DFT results

According to DFT-PBEsol, Ga$_{2}$Zn$_{2}$YCa [No. 164] ((0001) biaxial strain, ε$_{∥}$ = +2%, ε$_{⊥}$ = 0) has a density of states within about 0.2 eV of the Fermi energy of 0.395 states/eV per atom, a total energy per atom referenced to zero strain of 7.631 meV atom⁻¹ and an average in-plane stress (σ$_{xx}$ + σ$_{yy}$)/2 (tensile > 0) of 3.233 GPa.
At the DFT-r2SCAN level, Mo$_{3}$AsP$_{2}$ [No. 155] (R32 ordered phase, 67% dissimilar pairs) shows a density of states within about 0.4 eV of the Fermi energy of 0.404 states/eV per atom.
At the GW (G₀W₀@HSE06) level, Hf$_{2}$In$_{2}$O$_{7}$ [No. 12] (same cell size and shape as Ga$_{2}$Hf$_{2}$O$_{7}$) shows a calculated E$_{g}$^dir of 3.570 eV.
According to PBEsol+DMFT, AuNb$_{2}$ [No. 140] has a highest long-lived on-site d-electron moment in the paramagnetic (PM) phase of 0.125 μ_B, a largest unscreened (instantaneous) d-shell local moment of 1.772 μ_B and a quasiparticle mass renormalisation of 1.134.
At the MACE-MPA-0 (machine-learned potential) level, CoMoNb$_{2}$ [No. 123] shows an average volume per atom of 15.7 Å³/atom.
At the PET-MAD-S 1.6 (machine-learned potential) level, Ir$_{6}$Y$_{2}$B [No. 225] ((001) plane strained biaxially by -1%) shows an average volume per atom of 15.3 Å³/atom.
According to DFT-PBEsol, Co$_{8}$Fe [No. 139] (uniaxial [110] strain of +2%) has a magnetic moment of 1.71 μB/atom.
According to DFT-r2SCAN, W$_{2}$Si [No. 162] ((0001) plane strained biaxially by +2%) has a density of states within about 0.2 eV of the Fermi energy of 0.407 states/eV per atom, a total energy per atom referenced to zero strain of 8.599 meV atom⁻¹ and an average in-plane stress (σ$_{xx}$ + σ$_{yy}$)/2 (tensile > 0) of 3.800 GPa.
According to DFT-HSE06, Sn$_{2}$TaS$_{6}$ [No. 148] (under +1.5% shear between [11$\bar{2}$0] and [0001]) has a calculated E$_{gap}$ of 0.00 eV.
At the r2SCAN+D3(BJ) level, C$_{26}$H$_{12}$Br$_{4}$FeO$_{2}$S$_{12}$ [No. 15] ((001) biaxial strain, ε$_{∥}$ = +2%, ε$_{⊥}$ = 0) shows a density of states within about 0.4 eV of the Fermi energy of 0.078 states/eV per atom, a spin polarization P close to the Fermi level of -15.83 % and a maximum atom-resolved spin moment of 3.852 μ_B.
At the DFT-HSE06 level, Al$_{3}$B$_{3}$N$_{3}$SbP$_{2}$ [No. 157] ((0001) plane strained biaxially by +1.5%) shows an onset energy of strong light absorption (abs. coeff. 10/μm) of 3.290 eV, a R(589 nm) of 22.98 %, a n at 589 nm of 2.841, an extinction coefficient at 589 nm of 0.041, a n at 193 nm of 2.501 and an extinction coefficient at 193 nm of 1.631.
According to PET-OMat-S (machine-learned potential), Ti$_{5}$AgCo$_{4}$ [No. 123] has a G$_{VRH}$ of 39.48 GPa, a Young's modulus (Voigt–Reuss–Hill average) of 108.2 GPa, a stiffness matrix element C11 of 177.2 GPa, a stiffness matrix element C12 of 107.3 GPa, a stiffness matrix element C13 of 126.4 GPa and a stiffness matrix element C33 of 174.3 GPa.
At the DFT-PBEsol level, Mg$_{4}$Cd$_{2}$S$_{3}$Se$_{3}$ [No. 156] shows a stiffness matrix element C13 of 37.63 GPa, a stiffness matrix element C33 of 82.43 GPa, a stiffness matrix element C44 of 13.93 GPa, a Voigt-Reuss-Hill Poisson ratio ν$_{VRH}$ of 0.362, a v$_{L}$ (polycrystal) of 4.541 km s⁻¹ and a transverse wave speed c$_{T}$ in a polycrystalline solid of 2.109 km s⁻¹.
At the MACE-MPA-0 (machine-learned potential) level, Fe$_{3}$Se [No. 63] shows a ΔE$_{f}$ of 0.15 eV per atom.
According to DFT (LDA), C₁₂H₈AuN₅O₃ [C2] ((001)-plane biaxial strain: -0.75%) has a calculated E$_{g}$^dir of 1.127 eV.
At the DFT-r2SCAN level, Ta₂VTiHfC₅ [Pm] ((001)-plane biaxial strain: +2.4%) shows an a-axis lattice constant of 5.556 Å, a unit-cell parameter b of 3.206 Å, a c of 12.66 Å, a density ρ of 10.42 g/cm^3, a mean nearest-neighbour distance of 2.184 Å and a min. V–1NN distance of 2.030 Å.
According to DFT-r2SCAN, Ti$_{3}$Nb$_{2}$ZrGe$_{2}$Si [No. 38] ((010) biaxial strain, ε$_{∥}$ = +2.4%, ε$_{⊥}$ = 0) has a mean nearest-neighbour distance of 2.650 Å, a min. Ge–1NN distance of 2.627 Å and a longest Ge bond length in the first coordination shell of 2.843 Å.
At the GW (G₀W₀@r2SCAN) level, AlAsSSe$_{3}$ [No. 1] (uniaxial [010] strain of -0.8%) shows a calculated E$_{gap}$ of 2.44 eV.
At the SOGGA level, Ti2V2SSe7 [P3m1] shows a magnetic moment of 0.14 μB/atom.
According to DFT-PBEsol, SmIr₃B [Pm-3m, cubic] ((001)-plane biaxial strain: +0.75%) has a density of states within about 0.2 eV of the Fermi energy of 2.042 states/eV per atom, a spin polarization P close to the Fermi level of 74.20 %, a maximum atom-resolved spin moment of 5.136 μ_B, a total energy per atom referenced to zero strain of 2.395 meV atom⁻¹ and an average in-plane stress (σ$_{xx}$ + σ$_{yy}$)/2 (tensile > 0) of 3.378 GPa.
At the DFT-r2SCAN level, LaGaAsBi [No. 20] shows an average volume per atom of 26.7 Å³/atom.
According to DFT-PBEsol, Al7As3Sb4 [R3] has a ΔE$_{f}$ of -0.23 eV per atom.
According to DFT-r2SCAN, ordered CuSn$_{0.5}$Si$_{0.5}$Cl$_{6}$ [No. 2] has an average volume per atom of 25.3 Å³/atom.
At the PBE0 level, Pt$_{2}$HfS$_{6}$ [No. 162] shows a calculated E$_{gap}$ of 2.65 eV.
At the PET-OMat-S (machine-learned potential) level, MoVTi$_{2}$C$_{4}$ [No. 12] shows a bulk modulus of 278 GPa.
At the DFT-PBEsol level, Al$_{2}$PtEu [No. 166] shows a total-energy difference E − E_Cmcm of 107.0 meV atom⁻¹, a Voigt-Reuss-Hill Poisson ratio ν$_{VRH}$ of 0.242, a v$_{L}$ (polycrystal) of 3.994 km s⁻¹, a transverse wave speed c$_{T}$ in a polycrystalline solid of 2.332 km s⁻¹ and a θ$_{D}$ from elastic constants of 279.9 K.
According to DFT-r2SCAN, TiVMo2N2 [Amm2] has a ΔE$_{f}$ of -0.79 eV per atom.
At the DFT-r2SCAN level, Fe$_{2}$TeS$_{6}$ [No. 136] (at 20 gigapascals) shows a (V − V$_{0}$)/V$_{0}$ of -20.10 %.
As measured, RuGe (P213) has a band gap of 0.15 eV (B20 cubic, ceramic, electrical resistivity). According to DFT-PBEsol, B20 RuGe (remark: doubtful: the gap is so narrow that the bands may be crossed or inverted) has a calculated E$_{gap}$ of 0.13 eV.
According to SG4, CaLaGaSn [Amm2] has a ΔE$_{f}$ of -0.69 eV per atom.
According to PET-OMat-S (machine-learned potential), PdAu5Ga2Bi2 [P3m1] (remark: doubtful: it relaxed to a cell whose proportions differ from the given one's by over 8%) has a ΔE$_{f}$ of -0.09 eV per atom.
According to DFT-r2SCAN, Ni$_{4}$Co [No. 71] has a density ρ of 9.248 g/cm^3, a mean nearest-neighbour distance of 2.441 Å, an a-axis lattice constant of 2.445 Å, a unit-cell parameter b of 3.523 Å, a c of 12.24 Å and a mean Co-site bond distance (CN = 12) of 2.460 Å.